{"compound": "SrSiO3", "space_group": "Pm-3m", "system": "+3% uniaxial strain along [110]", "measured": "unstrained SrSiO3 (C2/c): volume 14.87 Å³/atom (293 K, diffraction)", "method": "PBEsol", "V/N [Å3/atom]": 9.9}
{"compound": "LaYCo", "space_group": "#71", "system": "+1.6% [100] uniaxial strain, lateral dimensions fixed", "method": "optB88-vdW", "calculated Eg [eV]": 0.00}
{"compound": "In2GaAl2N5", "space_group": "#160", "system": "under uniaxial strain of +1% in the [1-100] direction", "method": "r²SCAN", "lattice parameter a [Å]": 3.297, "lattice parameter c [Å]": 40.63, "density ρ [g/cm3]": 5.551, "⟨dNN⟩ [Å]": 1.949, "min. Ga–1NN distance [Å]": 1.951, "maximum distance from Ga to its first-shell neighbors [Å]": 2.004}
{"compound": "Ta2AuMg", "space_group": "#123", "method": "HSE06", "bulk modulus B0 [GPa]": 140}